Computed values

We ran r²SCAN on tetragonal CaN2 (space group I4/mmm) (cell parameters taken from SrN2) (remark: doubtful) and found that its resistivity at 300 K is 75 μΩ cm.

When GeCu2O4 (space group Fddd) (+2% biaxial strain in the (110) plane, other dimensions held) is calculated with r²SCAN, the largest spin moment on one atom is 0.681 μB, the energy relative to the unstrained cell is 6.870 meV/atom and the mean in-plane stress, positive in tension is 4.896 GPa. In the lab, unstrained GeCu2O4 (I41/amd) shows an ordered moment of 0.89 μB (for Cu, 2 K, neutron powder diffraction).

When tetragonal B2La2NiPdRh4 (space group I4/mmm) ([001] axis strained by +3%, remaining dimensions unchanged) is calculated with optB86b-vdW, the density of states within about 0.2 eV of the Fermi level is 0.234 states/eV per atom.

When cubic O6PScSr2 (space group Fm-3m) is calculated with GGA-PBEsol, the electron effective mass is 0.96 m_e.

We ran r²SCAN on rhombohedral CoIr3Sb4Te4 (space group R3) (+1.2% isotropic strain within the (0001) plane) (remark: without LO-TO splitting) and found that its highest zone-center phonon is 228 cm-1.

We ran r²SCAN on orthorhombic Ca2GeO4 (space group Fddd) and found that its density is 3.691 g/cm³, its mean distance to the nearest neighbour is 1.917 Å, its lattice constant a is 6.308 Å, its lattice constant b is 10.11 Å, its lattice constant c is 12.24 Å and its mean distance from the Ca site to its 6 nearest neighbours is 2.389 Å. Experimentally, Ca2GeO4 (γ, olivine type, Pnma) has a density of 3.53 g/cm³.

When BaRuCoAs2 (space group I-4m2) is calculated with HSE, the lowest optical phonon at the zone centre (negative if imaginary) is 85.09 cm⁻¹.

When hexagonal CaHgO2 (space group P63/mmc) is calculated with HSE, the elastic constant C13 is 50.13 GPa, the elastic constant C33 is 258.3 GPa, the elastic constant C44 is 5.47 GPa and the Poisson's ratio (Hill average) is 0.372.

When tetragonal Mo3Nb5 (space group P4/mmm) is calculated with HSE, the formation energy is -0.1 eV/atom.

When rhombohedral FeLu2O6Zn (space group R-3) is calculated with HSE (remark: without LO-TO splitting), the highest zone-center phonon is 709 cm-1.

We ran PET-OMat-S (machine-learned potential) on CaHfNi2 (space group P4/mmm) and found that its shear modulus (Hill average) is 35.28 GPa, its Young's modulus (Hill average) is 91.03 GPa, its elastic constant C11 is 125.7 GPa, its elastic constant C12 is 64.45 GPa, its elastic constant C13 is 37.22 GPa and its elastic constant C33 is 124.7 GPa.

We ran BLYP on rock-salt SnTe (space group Fm-3m) (uniaxial strain ∥ [110]: +2%) and found that its volume is 36 Å³/atom. When unstrained SnTe (Fm-3m) is measured, the volume is 31.55 Å³/atom (diffraction).

We ran r²SCAN on monoclinic GaIn2P3Y6 (space group C2/m) (-0.5% isotropic strain within the (010) plane) (remark: without LO-TO splitting) and found that its highest zone-center phonon is 314 cm-1.

When tetragonal Ba10CaLa (space group I4/mmm) (-2% isotropic strain within the (100) plane) is calculated with HSE, the density of states within about 0.4 eV of the Fermi level is 1.243 states/eV per atom, the energy relative to the unstrained cell is 3.173 meV/atom and the mean in-plane stress, positive in tension is -0.397 GPa.

We ran mBEEF on D03 AlCu3 (uniaxial strain ∥ [001]: +2%) (remark: doubtful: the k-mesh, or the interpolation on it, may be too coarse) and found that its energy relative to the unstrained cell is 0.224 meV/atom and its uniaxial stress, positive in tension is -0.413 GPa.

When monoclinic As3ClI2Sr6 (space group C2/m) is calculated with r²SCAN, the hole mass (harmonic mean over directions) is 0.729 m_e, the highest zone-centre vibration of the computed cell is 171.2 cm⁻¹ and the energy of mixing from Sr2AsCl and Sr2AsI in the R-3m structure is 14.36 meV/atom.